Simulation summary

Within VASP (PBE, initial state), F–Si(NH)–S–Si(O)–Cl dimers is found to have a N 1s shift of -0.82 eV, a Si 2p shift of the left atom of 0.75 eV and a Si 2p shift of the right atom of 1.16 eV.
Within r²SCAN, TbNi2Ge2 (I4/mmm) (remark: 4f moments left out) is found to have a net magnetic moment of 0.00 μB per atom.
trigonal Al2DySi2 (P-3m1, trigonal) was studied in r²SCAN, where its volume equals 19.9 Å³ per atom. In the lab, it shows a volume of 19.93 Å³/atom (diffraction).
Within HSE06+D3, tetragonal Be2Cu2Te3 (I-4m2, tetragonal) is found to have a theoretical band gap of 1.41 eV.